TaMoN in P4/nmm, no. 129, ε_[100] = +0.8%, uniaxial; PBE; V/N: 12.6 Å³ per atom; vs experiment: unstrained TaMoN (P4/nmm): volume 12.34 Å³/atom (diffraction)
TaNi2 in I4/mmm, +0.75% biaxial strain in the (100) plane; PBE (remark: without LO-TO splitting); highest optical phonon frequency at Γ: 241 cm⁻¹
HfSnO4 in Cmmm, no. 65, (001) plane strained biaxially by +3%; HSE06; theoretical E_g: 3.57 eV
RbBr in Pm-3m, no. 221; HSE06@PBE; theoretical E_g: 5.66 eV; vs experiment: RbBr (Fm-3m): band gap 7.2 eV
Pb2SnTiO6 in Pmm2, no. 25, (001) plane strained biaxially by +1.6%; PBE; largest Ti–ligand distance in the first coordination shell: 1.734 Å; strain perpendicular to the (001) plane: -4.294 %
ThZr2O6 in P-31m, no. 162; PBEsol (remark: doubtful); CBM effective mass: 2.09 m0
Nb8C5N in Cmmm, no. 65, (010) plane strained biaxially by -1%; LDA; mean density of states in a window of roughly ±0.4 eV centred on E_F: 0.416 states/eV per atom; E(ε) − E(0): 5.321 meV atom⁻¹; mean in-plane stress (negative in compression): -6.861 GPa
CaZn2NSb in Pmmm, no. 47, P = 1.5 GPa; PBE; mean density of states in a window of roughly ±0.2 eV centred on E_F: 0.277 states/eV per atom
Ba3IrMn2O9 in R3m, no. 160, (0001) plane strained biaxially by -1.5%; RPBE; largest local spin magnetic moment μ_spin: 2.528 μ_B
MgSnS2 in P4/mmm, no. 123; PBEsol; formation energy: -0.87 eV/atom
TaNbO5 in P2_1/m, no. 11, ε_[010] = -2.4%, uniaxial; PBE; theoretical E_g: 2.15 eV
chalcopyrite CuGaSe2 in I-42d, no. 122, P = 2 GPa; LDA (remark: doubtful: the gap is so narrow that the bands may be crossed or inverted); theoretical min. direct gap: 0.082 eV; vs experiment: CuGaSe2 (chalcopyrite, I-42d) at ambient pressure: band gap 1.68 eV (300 K)
LaY2LuO6 in Cm, no. 8, +1.5% (100) biaxial strain, out-of-plane dimension fixed; PBE; CBM effective mass: 1.28 m0
BN in F-43m, no. 216; r2SCAN; V/N: 5.9 Å³ per atom; vs experiment: volume 5.91 Å³/atom (diffraction)
Ti2NO in R-3m, no. 166; PBEsol; V/N: 9.5 Å³ per atom
HfPtS4 in P2/m, no. 10, (001) plane strained biaxially by +1.6%; PBEsol (remark: doubtful: it includes the strain energy of another functional's geometry); E(ε) − E(0): 1.998 meV atom⁻¹